DFT results

NbW₂ReSe₈ (Pmm2, no. 25) was studied in GFN1-xTB (tight binding) (remark: doubtful: it relaxed to a cell whose proportions differ from the given one's by over 8%; without LO-TO splitting), where its highest zone-center phonon frequency equals 308 cm⁻¹.
Within PBE+SOC, LuCu₂Si₂ (I4/mmm, no. 139) is found to have a density of states within about 0.2 eV of the Fermi level of 0.199 states/eV per atom.
Within PET-MAD-S 1.6 (machine-learned potential), LiNbSe₃ (R-3c, no. 167) (at 1 GPa) is found to have a volume of 22.2 Å³ per atom.
ordered In₀.₅Ga₀.₅Te (P-6m2, no. 187) was studied in DFT (LDA), where its volume equals 31.0 Å³ per atom.
Na₂CoSnO₄ (C2/m, no. 12) was studied in DFT (r2SCAN), where its volume equals 11.3 Å³ per atom.
rock-salt TiN (Fm-3m) (+1.5% biaxial strain in the (110) plane) was studied in GFN1-xTB (tight binding), where its energy relative to the unstrained cell equals 5.532 meV/atom and its mean in-plane stress, positive in tension equals 5.671 GPa.
MoSeTe (Pm, no. 6) (+1.5% [001] uniaxial strain, lateral dimensions fixed) was studied in DFT (LDA), where its calculated band gap equals 0.78 eV.
Within PW91, CsKCrF₆ (F-43m, no. 216) (remark: doubtful: it includes the strain energy of another functional's geometry) is found to have a formation energy of -2.72 eV per atom.
Within SevenNet-0 (machine-learned potential), ordered Hg₀.₂₅Cd₀.₇₅S (Cm, no. 8) is found to have a volume of 26.5 Å³ per atom.
Within PET-OMat-S (machine-learned potential), HfTaVN₃ (P3m1, no. 156) is found to have an elastic constant C44 of 167.1 GPa, a Poisson's ratio (Hill average) of 0.316, a longitudinal speed of sound in a polycrystal of 5.807 km/s, a transverse speed of sound in a polycrystal of 3.012 km/s and an elastic Debye temperature of 458.7 K.
cubic lead titanate (optimized from Pm-3m input geometry) was studied in MACE-MPA-0+D3(BJ) (machine-learned potential), where its energy relative to the P4mm structure equals 17.92 meV/atom.
As measured, unstrained HfO2 (P21/c) has a volume of 11.53 Å³/atom (diffraction). Within CHGNet 0.3.0 (machine-learned potential), ferroelectric orthorhombic hafnium oxide ((001)-plane biaxial strain: -1.5%) is found to have a volume of 11.1 Å³ per atom.
O3-NaCoO2 (R-3m) (+0.8% uniaxial strain along [1-100]) was studied in DFT (r2SCAN), where its calculated band gap equals 1.69 eV.
B2 rhodium aluminide was studied in DFT-PBE, where its elastic constant C44 equals 108.6 GPa, its Poisson's ratio (Hill average) equals 0.298, its longitudinal speed of sound in a polycrystal equals 6.306 km/s, its transverse speed of sound in a polycrystal equals 3.381 km/s and its elastic Debye temperature equals 471.8 K.
ordered Hf₀.₅Zr₀.₅GeO₄ (I-4, no. 82) (uniaxially strained by -1.5% along [001]) was studied in MACE-MPA-0 (machine-learned potential), where its energy relative to the unstrained cell equals 1.804 meV/atom and its uniaxial stress, positive in tension equals -3.648 GPa.
Within DFT-PBE, InBN₂ (P3m1, no. 156) is found to have a calculated band gap of 0.89 eV.